Simulation summary

r2SCAN gives the (10-10) surface of wurtzite AlP [P63mc] (16.7 Å film) an ionisation energy of 5.90 eV.

PBE gives a (11-20)-oriented SrAl2Si2 surface [P-3m1] (d_slab = 8.4 Å) an ionisation energy of 3.65 eV.

HSE06@PBE predicts that a (0001)-oriented A-La2O3 surface (d_slab = 6.0 Å) has an ionisation energy of 6.69 eV.

revPBE gives a (010)-oriented Ga2AlAsSb2 surface [Imm2] (d_slab = 8.5 Å) an ionisation energy of 4.51 eV.

LDA gives a sheet of SnZnSe2 [R3m] (4 layers) (remark: doubtful) an ionisation energy of 6.30 eV.

HSE06@PBE predicts that a sheet of AlNbAs2Br2 [Pm] (2 layers thick) (remark: doubtful) has an ionisation energy of 5.50 eV.

PBEsol gives the (100) surface of SrLaGaO4 [I4mm] (5.8 Å film) an ionisation energy of 4.30 eV.

rVV10 gives a sheet of ordered Sn0.25Ge0.75I2 [R-3m] (1L) an ionisation energy of 5.87 eV.

LDA gives a sheet of MoSeTe [Cm] (2 layers thick) (remark: doubtful) an ionisation energy of 5.14 eV.

PBE gives a (100)-oriented Zn3O2S surface [Imm2] (d_slab = 3.5 Å) an ionisation energy of 6.22 eV.

PBEsol gives a (11-20)-oriented HgSnN2 surface [R3m] (d_slab = 3.6 Å) an ionisation energy of 5.39 eV.

PBEsol gives the (110) surface of GeSiO4 [I41md] (8.6 Å film) an ionisation energy of 8.43 eV.

r2SCAN predicts that a sheet of 1T-HfS2 [P-3m1] (1L) has an ionisation energy of 6.67 eV.

PBE+D3(BJ) predicts that a sheet of ZrSSe [P3m1] (1 layer) has an ionisation energy of 5.76 eV.

WC gives a (100)-oriented rutile TiO2 surface [P42/mnm] (d_slab = 6.9 Å) an ionisation energy of 7.76 eV. Experimentally, TiO2 (P42/mnm) has an ionisation energy of 7.36 eV (single crystal, (001) face, photoelectron spectroscopy).

PBE gives a (001)-oriented Sc2AlN3 surface [Immm] (d_slab = 9.2 Å) an ionisation energy of 3.30 eV.

PBE gives a (010)-oriented fergusonite LuTaO4 surface [C2/c] (d_slab = 16.3 Å) an ionisation energy of 7.19 eV.

HSE06@PBE gives a (010)-oriented monoclinic ZrO2 surface (d_slab = 10.5 Å) an ionisation energy of 4.84 eV.

PBEsol gives a (11-20)-oriented TlAlPAs surface [P3m1] (d_slab = 6.2 Å) an ionisation energy of 5.40 eV.

PBE gives a (100)-oriented ordered Sn0.5Si0.5O2 surface [P-421m] (d_slab = 6.8 Å) an ionisation energy of 7.68 eV.

PBE gives the (100) surface of Ga2AlNP2 [Imm2] (3.6 Å film) an ionisation energy of 5.24 eV.

vdW-DF-cx gives a (100)-oriented monoclinic AlNbO4 surface [C2/m] (d_slab = 11.6 Å) an ionisation energy of 7.66 eV.

PBEsol gives a (110)-oriented zinc-blende HgSe surface (d_slab = 8.7 Å) an ionisation energy of 5.29 eV. In the lab, HgSe (F-43m) shows an ionisation energy of 5.8 eV (photoelectric threshold).

r2SCAN+D3(BJ) predicts that a (110)-oriented 3C-SiC surface (slab thickness 10.8 Å, H-passivated) has an ionisation energy of 5.30 eV.

HSE06@PBE predicts that the (110) surface of chalcopyrite AgInS2 [I-42d] (8.2 Å film) has an ionisation energy of 6.59 eV.

r2SCAN predicts that a (11-20) film of GaAlSbBi (~9 Å thick, indexed on the ordered crystal's axes, outermost Bi replaced by As) has an ionisation energy of 4.92 eV.

rev-vdW-DF2 gives a sheet of PbBi2Se4 [R-3m] (2 layers thick) an ionisation energy of 5.75 eV.

rev-vdW-DF2 gives a sheet of NiPO3 [C2/m] (1L) (remark: not the ground state) an ionisation energy of 7.49 eV.

HSE06 predicts that a (010)-oriented ZrSiN2O surface [Cc] (d_slab = 5.7 Å) has an ionisation energy of 7.02 eV.

HSE06 predicts that a sheet of BiSbSTe2 has an ionisation energy of 5.40 eV.

PBEsol gives the (11-20) surface of wurtzite ZnTe [P63mc] (10.7 Å film) an ionisation energy of 5.27 eV. As measured, ZnTe (phase not stated) has an ionisation energy of 5.76 eV (photothreshold).

PBE predicts that a (001)-oriented ZnSnO3 surface [C2/m] (d_slab = 7.7 Å) has an ionisation energy of 7.68 eV.